* orthorhombic BaCdS$_2$ (Pnma): r2SCANh volume 27.3 Å³/atom [measured: volume = 26.38 Å³/atom (diffraction)]
* cubic Co$_2$InGe (110) (Fm$\bar{3}$m): r²SCAN work function 4.46 eV
* orthorhombic Mg$_2$ZnO$_3$ (Imm2): r2SCAN+rVV10 volume 11.7 Å³/atom
* Ba3GaO5 (I4/mcm), (211) surface: r²SCAN (remark: perhaps lowered by a distortion) surface energy 0.58 J/m2